Simulation summary

We ran r²SCAN on V2B3 (Cmcm) (+2% [100] uniaxial strain) and found that its volume is 8.3 Å³/atom. Measurements on unstrained V2B3 (Cmcm) find a volume of 8.41 Å³/atom (diffraction).

We ran GGA-PBEsol on MgSc2HfN4 (P2/m) (+2% [100] uniaxial strain) and found that its volume is 11.2 Å³/atom.

We ran PET-OMat-S (machine-learned potential) on K2Na2ZrS3Se (Cm) and found that its volume is 36.1 Å³/atom.

When PrOF (P4/nmm) is calculated with SevenNet-l3i5 (machine-learned potential), the volume is 13.8 Å³/atom.

When LaInSiGe (P3m1) is calculated with HSE12, the volume is 24.2 Å³/atom.

We ran r²SCAN on LaZn5P (P4/mmm) and found that its volume is 20.0 Å³/atom.

We ran HSE on GaB3N3As (P3m1) and found that its volume is 9.1 Å³/atom.

We ran mBEEF on dihafnium sulfide (P6_3/mmc) ((10-10) in-plane biaxial strain of -2.4%) and found that its volume is 18.4 Å³/atom.

We ran HSE06+D3(BJ) on RuOI2 (Immm) and found that its volume is 23.0 Å³/atom.

We ran PET-OMAD-S (machine-learned potential) on W4GaC2As (P-6m2) and found that its volume is 13.3 Å³/atom.

When Sc4Au3In (R-3m) ((10-10) in-plane biaxial strain of -2%) is calculated with HSE, the volume is 19.8 Å³/atom.

We ran GFN1-xTB (tight binding) on Al3P2As (P3m1) (under an applied pressure of 1 GPa) and found that its volume is 21.2 Å³/atom.